Simulation summary

Within MACE-MPA-0 (machine-learned potential), Bi2NdO4Br (P4/mmm, No. 123) is found to have a mean atomic volume of 18.6 Å³ per atom. In experiments on it, the volume is 17.78 Å³/atom (diffraction).
SnGeGaSb3Te8 (Pm) was studied in DFT (LDA), where its electronic density of states near the Fermi level (within about 0.4 eV) equals 0.401 states/eV per atom.